Calculated properties

According to DFT-PBEsol, triclinic ZnTlAlS3Te (P1, no. 1) has a calculated electronic band gap of 0.68 eV.

According to r²SCAN+D3(BJ), zinc-blende ZnSe (F-43m) has a cell volume per atom of 22.4 Å3/atom. In the lab, it shows a volume of 22.76 Å³/atom (diffraction).